Compound	Space group	Case	Theory	Remark	Result	lab value
Cr3Ru	Pm-3n	on the lattice of Cr3Co	OFR2	-	electronic density of states near the Fermi level (within about 0.2 eV) 1.236 states/eV per atom; maximum spin magnetic moment on a single atom 0.000 Bohr magnetons	-
NbW2S5Te	Cm	-1.5% biaxial strain in the (010) plane	r2SCAN+D3(BJ)	-	unit cell dimension a 12.54 angstrom; unit cell dimension b 3.311 angstrom; c-axis length 9.820 angstrom; mass density 7.188 g/cc; nearest-neighbor distance averaged over all atoms 2.436 angstrom; minimum first-shell coordination distance d_min of W 2.373 angstrom	-
YAgO₂	R-3m, No. 166	-	mBEEF	doubtful	directionally averaged hole effective mass (harmonic mean) 1.296 m₀	-
Ga4Al3N3Sb4	R3m	-	LDA	doubtful: it includes the strain energy of another functional's geometry	formation enthalpy -0.1 eV per atom	-
UPSe	P4/nmm	+2.4% uniaxial strain along [001], other dimensions held	MACE-MPA-0 (machine-learned potential)	-	E(ε) − E(0) 4.204 meV per atom; axial stress under uniaxial loading (tensile positive) 2.683 GPa	-
TaPt₂Ni	I-4m2, No. 119	-	rev-vdW-DF2	-	electronic density of states near the Fermi level (within about 0.2 eV) 0.397 states/eV per atom; mean Fermi velocity ⟨vF⟩ 4.680 10⁵ m/s; total energy with respect to the Pmmn structure 65.61 meV per atom	-
BeHg₂ZnTe₄	R3m, No. 160	-	PET-MAD-S 1.6 (machine-learned potential)	-	V/N 30 Å^3/atom	-
MgAl₂GeO₆	R3, No. 146	-	GGA-PBEsol	-	effective mass of electrons 0.39 m₀	-
wurtzite CdS	P63mc	+1% uniaxial strain along [1-100]	PET-OMAD-S (machine-learned potential)	-	V/N 25 Å^3/atom	unstrained CdS (P63mc): volume 25.12 Å³/atom (diffraction)
Sn4S3Te	C2/m	on the lattice of Ge4S3Te	GGA-PBEsol	-	electronic density of states near the Fermi level (within about 0.2 eV) 0.074 states/eV per atom	-
Ti₃Au	P4/mmm, No. 123	-	r²SCAN	-	mass density 8.305 g/cc; nearest-neighbor distance averaged over all atoms 2.856 angstrom; unit cell dimension a 2.959 angstrom; c-axis length 7.778 angstrom; ⟨d⟩ from the Ti site to its 12 NNs 2.890 angstrom	-
Ti₃Se₄	C2/m, No. 12	uniaxially strained by +0.75% along [001]	GGA-PBEsol	-	net magnetization 0.0 μB/atom	-
Ag2SiSe3	P21/c	-	GGA-PBEsol	-	calculated VBM–CBM gap 0.6 eV	-
Mg5TeSe4	Immm	-	HSE06	-	calculated VBM–CBM gap 1.6 eV	-
D019 Ti3Sn	P63/mmc	-	r²SCAN	-	unit cell dimension a 5.891 angstrom; c-axis length 4.753 angstrom; mass density 6.099 g/cc; nearest-neighbor distance averaged over all atoms 2.916 angstrom	a = 5.921, c = 4.762 Å (D0_19), density 6 g/cm³
Rb₂AgCrI₆	P-3m1, No. 164	ferromagnetic	LDA	-	net magnetization 0.3 μB/atom	-
Sr₂Ag₄Si₃	I-4m2, No. 119	-	PET-OMat-S (machine-learned potential)	-	GH 25.43 GPa; Hill-averaged Young's modulus 66.69 GPa; second-order elastic constant C11 100.7 GPa; second-order elastic constant C12 33.57 GPa; second-order elastic constant C13 39.61 GPa; second-order elastic constant C33 102.6 GPa	-
Hf11Ru	Immm	-2.4% biaxial strain in the (010) plane	r²SCAN	-	largest Ru–ligand distance in the first coordination shell 2.867 angstrom; lattice strain Δd/d0 of the (010) planes 3.501 %	-
AgCu₂SbSe₄	I-42m, No. 121	-	SevenNet-l3i5 (machine-learned potential)	-	V/N 25 Å^3/atom	-
Co₂IrPd	P2₁/m, No. 11	-	PET-OMat-S (machine-learned potential)	-	bulk modulus B 201 GPa	-
BaCoO₂	Cmme, No. 67	-1.5% (010) biaxial strain	SevenNet-0 (machine-learned potential)	-	E(ε) − E(0) 4.017 meV per atom; avg. in-plane stress (+ = tension) -2.791 GPa	-
post-aragonite BaCO₃	-	-	r²SCAN	doubtful	effective mass of electrons 1.69 m₀	-
ScPt₂Ge	Cmcm, No. 63	-	GGA-PBEsol	-	electronic density of states near the Fermi level (within about 0.2 eV) 0.284 states/eV per atom	-
ordered Nb₀.₈Ta₀.₂W	P4/mmm, No. 123	-	r²SCAN	-	calculated VBM–CBM gap 0.0 eV	-